HSE06+D3(BJ) predicts that AgHS (space group Aem2) has a calculated VBM–CBM gap of 2.7 eV.

HSE predicts that Ba₂Mo₃O₈ (barium molybdenum oxide) (space group C2/m) has a magnetic moment per atom of 0.5 μ_B/atom.

GGA-PBEsol gives intermetallic Yb₂AgAuIn₄ (space group Amm2) (+1.5% [010] uniaxial strain) a mean atomic volume of 23 Å^3/atom.

GGA-PBEsol predicts that Zn₃HgSe₃Te (space group R3m) has a wavenumber of the lowest-lying optical phonon at the Brillouin zone centre (negative if imaginary) of 24.62 cm⁻¹.

MACE-MPA-0 (machine-learned potential) predicts that intermetallic FeRu₃ (space group Pmm2) has a Hill-averaged shear modulus GH of 151.8 GPa, an E_VRH of 378.3 GPa, a Voigt-Reuss-Hill Poisson ratio ν_VRH of 0.246, an aggregate compressional wave velocity VP of 6.334 km/s, a speed of sound (shear waves, polycrystal) of 3.677 km/s and a Debye characteristic temperature from elastic data of 513.1 K.

DFT-LDA gives CuAg₂AsSe₄ (space group Aem2) (remark: doubtful: it includes the strain energy of another functional's geometry) an E − E(I4̄ ordering) of 42.32 meV/atom.

r²SCAN predicts that PuNaCO₅ (space group P6₃/mmc) (+2.4% equibiaxial strain in (112̄0)) has a mean atomic volume of 13 Å^3/atom.

GLLB-SC predicts that Se₂S (space group P2₁) (under 4 GPa) has an electron effective mass of 0.31 m₀.

HSE predicts that InScCS (space group P2/m) (+1.5% [001] uniaxial strain) has a calculated VBM–CBM gap of 0.0 eV.

vdW-DF2 predicts that TiHfSi₂O₈ (space group I4̄m2) has a mean atomic volume of 11 Å^3/atom.

OFR2 gives SrPbMo₂O₈ (strontium lead molybdenum oxide) (space group I4̄) (-0.8% [001] uniaxial strain) a calculated VBM–CBM gap of 2.9 eV.

DFT-LDA predicts that N₂O (space group Pnma) (under 8 GPa) (remark: doubtful) has an electron effective mass of 3.24 m₀.

HSE gives InCuCa₂O₃S (space group P4/nmm) a calculated VBM–CBM gap of 2.0 eV.

r²SCAN gives TaHf₃S₂Te₅Se (space group Pm) (+3% equibiaxial strain in (010)) a near-Fermi-level density of states (DOS, window half-width ≈ 0.4 eV) of 0.384 states/eV per atom.

DFT-LDA predicts that C₁₄H₁₈Br₂I₂N₂ (space group P1̄) has a mean atomic volume of 11 Å^3/atom. In the lab, it shows a volume of 12.17 Å³/atom (120 K, diffraction).

PET-OMAD-S (machine-learned potential) predicts that Hf2V7C6 (space group P1) has a bulk elastic modulus of 208 GPa.

SevenNet-0 (machine-learned potential) predicts that Sr₂GeO₄ (space group I4/mmm) has a mean atomic volume of 14 Å^3/atom.

PET-OMat-S (machine-learned potential) predicts that ScVFe2C (space group P4/mmm) has a mean atomic volume of 12 Å^3/atom.

OFR2 predicts that Ag2CuNTe4 (space group P-42c) (remark: doubtful: it includes the strain energy of another functional's geometry) has a formation energy of 0.3 eV per atom.

r²SCAN gives Li2Ba7Pb2P12O40 (space group P-1) an a-axis lattice constant of 7.594 Å, a unit-cell parameter b of 7.852 Å, a lattice parameter c of 15.86 Å, a crystal density of 4.376 g/cm^3 and a mean distance to the closest neighbouring atom of 1.694 Å. As measured, it has a = 7.548, b = 7.838, c = 15.829 Å (296 K, X-ray diffraction, on the paper's own axes).

r²SCAN gives La₃NbO₇ (lanthanum niobium oxide) (space group Pnma) (+2.4% (100) biaxial strain, out-of-plane dimension fixed) a hole effective mass (harmonic mean over directions) of 3.237 m₀, an energy relative to the unstrained structure of 13.70 meV/atom and a mean in-plane stress σ∥ (positive = tensile) of 5.720 GPa.

r²SCAN gives Al3As2Sb (space group P31m) (on the lattice of Ga3As2Sb) a mean distance to the closest neighbouring atom of 2.483 Å and an average nearest-neighbor distance at the 4-coordinate Al site of 2.525 Å.

HSE gives MnCl₂ (manganese chloride) (space group P2₁) (in the CrCl₂ lattice) a largest atomic spin magnetic moment of 4.594 Bohr magnetons.

BEEF-vdW gives GeSn₅C₂ (space group Pm) (remark: doubtful: the k-mesh, or the interpolation on it, may be too coarse) a near-Fermi-level density of states (DOS, window half-width ≈ 0.2 eV) of 0.441 states/eV per atom.